Simulation summary

With PET-OMAD-S (machine-learned potential), we obtain for GeMg₂N₄Si [Pc] a V/N of 11.2 Å³ per atom. Calculations on Ba₂Br₃Fe₄P₃ [Amm2] with PET-OMat-S (machine-learned potential) yield a V/N of 23.8 Å³ per atom. With MACE-MPA-0 (machine-learned potential), we obtain for ScNbSi2 [Pmc21] a V/N of 16.3 Å³ per atom. Calculations on GeN₄O₂Si₃ [P1] with MACE-MPA-0+D3(BJ) (machine-learned potential) yield a V/N of 12.4 Å³ per atom. With DFT-PBEsol, we obtain for Al₃As₂GaSb₂ [Cmm2] a V/N of 25.9 Å³ per atom. Calculations on Pb4S3Te [C2/m] with DFT-PBE yield a V/N of 29.0 Å³ per atom. With MACE-MPA-0 (machine-learned potential), we obtain for GaMnSn [P4/nmm] a V/N of 18.1 Å³ per atom. Calculations on CdHgPb₆Se₂Te₆ [Imm2] with GFN1-xTB (tight binding) yield a V/N of 28.7 Å³ per atom. Calculations on HgZnSeSO8 [Pm] with SevenNet-l3i5 (machine-learned potential) yield a V/N of 13.3 Å³ per atom. With GFN1-xTB (tight binding), we obtain for In6P2As3Sb [Cm] a V/N of 28.4 Å³ per atom. Calculations on ordered Si₀.₃₇₅Ge₀.₆₂₅ [P1] with PET-OMAD-S (machine-learned potential) yield a V/N of 19.6 Å³ per atom. With DFT-PBE, we obtain for D019 Co₃Mo a V/N of 11.5 Å³ per atom. In the lab, it shows a volume of 11.69 Å³/atom (diffraction). Calculations on ordered Ga₀.₅Al₀.₅N [Pmn2₁] with DFT-PBEsol yield a V/N of 10.9 Å³ per atom. With PET-MAD-S 1.6 (machine-learned potential), we obtain for BaTe₃ (barium tritelluride) [P4̄2₁m] a V/N of 35.6 Å³ per atom. With DFT-PBEsol, we obtain for sphalerite-type cadmium selenide a V/N of 28.2 Å³ per atom. In the lab, CdSe (P63mc) shows a volume of 28.05 Å³/atom (diffraction). Calculations on MoS₄Zr [Pmma] with PBE+D3(BJ) yield a V/N of 19.1 Å³ per atom. Calculations on InGaN2 [Pmc21] with DFT-PBE yield a V/N of 13.7 Å³ per atom. With DFT-PBEsol, we obtain for MgO₂Sn [P2₁/m] a V/N of 15.9 Å³ per atom. With DFT-PBEsol, we obtain for HgMg₂Se₄Zn [Cm] a V/N of 25.9 Å³ per atom. With PET-OMAD-S (machine-learned potential), we obtain for Nb₃Re₂Sc [Imm2] a V/N of 17.7 Å³ per atom. Calculations on AlHg₂In₃Se₈ [C2] with DFT-PBEsol yield a V/N of 27.4 Å³ per atom. With DFT-PBEsol, we obtain for Ni₂RhTe₄ [C2/m] a V/N of 20.3 Å³ per atom. With DFT-PBEsol, we obtain for K2Y2S3O [Pm] a V/N of 23.3 Å³ per atom. Calculations on LaO₄Zn₃ [P4̄3m] with DFT-PBEsol yield a V/N of 14.2 Å³ per atom.